Simulation summary

compound, space group, system, theory, remark, result, experiment
gamma′-Co3Ta, -, -, GGA-PBE, -, mean atomic volume 12.0 A^3/atom, volume = 12.36 Å³/atom (diffraction)
NbZrHfN3, P3m1, +1% (0001) biaxial strain, GGA-PBE, -, mean atomic volume 11.7 A^3/atom, -
PtW3Si5, Imm2, -, TPSS, -, density of states within about 0.2 eV of the Fermi energy 0.504 states/eV per atom, -
Cd5STe4, R3m, -0.8% uniaxial strain along [11-20], Stillinger-Weber (force field), -, mean atomic volume 31.9 A^3/atom, -
SbInSeTe2, -, sheet, HSEsol, doubtful, electron affinity (EA) 4.30 eV, -
51R-silicon carbide, -, "+1.5% biaxial strain parallel to (0001), zero out-of-plane strain", GGA-PBEsol, -, direction-averaged hole mass mh (harmonic mean) 0.521 m0; E_strain 8.461 meV atom⁻¹; mean in-plane normal stress in the tension-positive convention 8.534 GPa, "unstrained SiC (4H, P63mc): hole mass = 1 m_e (300 K)"
InAu2, P63/mmc, -, GGA-PBEsol, -, E_form -0.13 eV/atom, -
BaTiO2S, P4/mmm, at 7.5 GPa, GW (G0W0@PBE), -, computed smallest direct gap 1.663 eV, -
MoNbCN, R3m, -, GGA-PBE, -, computed bandgap energy 0.00 eV, -
ScBa2NbO6, P4/mmm, -, r²SCAN, -, E_form -3.41 eV/atom, -
Zn7MgS6Se2, P3m1, -, PET-OMat-S (machine-learned potential), -, mean atomic volume 21.4 A^3/atom, -
ilmenite FeTiO3, R-3, uniaxial strain ε = +2% along [0001], GGA-PBEsol, -, computed bandgap energy 0.00 eV, -
Al4Ga3P2As5, Cm, -2% (010) biaxial strain, GFN1-xTB (tight binding), -, mean atomic volume 21.8 A^3/atom, -
CsO3Cl, Pmn21, +4.5% biaxial strain in the (100) plane, GGA-PBE, doubtful, direction-averaged hole mass mh (harmonic mean) 8.617 m0, -
eta-Sn4Au, Ccce, -3.6% (100) biaxial strain, r²SCAN, -, density of states within about 0.2 eV of the Fermi energy 0.384 states/eV per atom; E_strain 25.59 meV atom⁻¹; mean in-plane normal stress in the tension-positive convention -4.822 GPa, -
GeSi3, P3m1, "+2.4% biaxial strain parallel to (0001), zero out-of-plane strain", Tersoff (force field), -, E_strain 16.21 meV atom⁻¹; mean in-plane normal stress in the tension-positive convention 4.982 GPa, -
VWC2, Pmm2, -, PET-OMat-S (machine-learned potential), -, "G_VRH 199.7 GPa; modulus of elasticity (Hill average) 500.2 GPa; νH 0.253; speed of sound (longitudinal, polycrystalline) 7.457 km s⁻¹; S-wave velocity of the polycrystalline material 4.290 km s⁻¹; ΘD (elastic) 660.5 K", -
AuLi2Ge, F-43m, -, r²SCAN, -, density of states within about 0.2 eV of the Fermi energy 0.248 states/eV per atom; average electron speed at the Fermi level 10.06 10⁵ m/s, -
zinc telluride, -, -1.5% (001) biaxial strain, Stillinger-Weber (force field), -, E_strain 2.775 meV atom⁻¹; mean in-plane normal stress in the tension-positive convention -1.061 GPa, -
Zn2CdSTe2, Cm, -, GGA-PBEsol, -, ΘD (elastic) 222.6 K, -
ZrNbN2, R-3m, -, GGA-PBE, -, unit cell dimension a 3.191 angstrom; length of lattice vector c 15.54 angstrom; density 7.712 g cm⁻³; average nearest-neighbor distance 2.246 angstrom, -
aluminum antimonide, -, -, revTPSS, -, computed smallest direct gap 1.759 eV, "smallest direct gap = 2.3 eV (zincblende, 0 K, at zone centre)"
Pt2GeSi, P21, lattice parameters set to Ni2GeSi values, LDA, -, density of states within about 0.2 eV of the Fermi energy 0.274 states/eV per atom, -
ZnMgTe2, R3m, "-1.5% strain along [11-20], no Poisson relaxation", vdW-DF-cx, -, computed smallest direct gap 1.409 eV, -
Ti2PbGeO6, P4mm, -, GGA-PBEsol, -, total (electronic + ionic) dielectric constant 76.5, -
AuCoSi4, R-3m, +1.6% (10-10) biaxial strain, GGA-PBE, -, lattice strain perpendicular to the (10-10) planes -1.468 %, -
Ni2Mn5Cr5O16, Cm, -, PBE+U, -, unit cell dimension a 10.51 angstrom; unit cell dimension b 6.046 angstrom; length of lattice vector c 10.47 angstrom; lattice parameter β (conventional cell) 109.2 deg, -
CuAu-I ordered InGaAs2, P-4m2, -1.5% uniaxial strain along [110], PBE+D3(BJ), -, computed bandgap energy 0.00 eV, "Ga0.5In0.5As (alloy, F-43m): band gap = 0.72 eV (polycrystal, 300 K, direct, n = 5e16 to 2.5e18 cm-3, photoconductivity)"
Al2Sc3N5, C2/m, -, PET-OMAD-S (machine-learned potential), -, E_form -1.72 eV/atom, -
β-In2Se3, R-3m, -, LDA, -, density of states within about 0.2 eV of the Fermi energy 0.095 states/eV per atom, -
YInSc5N7, Cm, +1% biaxial strain in the (001) plane, GGA-PBEsol, -, E_strain 2.895 meV atom⁻¹; mean in-plane normal stress in the tension-positive convention 4.035 GPa, -
MgPb4Se3Te2, Cm, -, SevenNet-l3i5 (machine-learned potential), -, E_form -0.59 eV/atom, -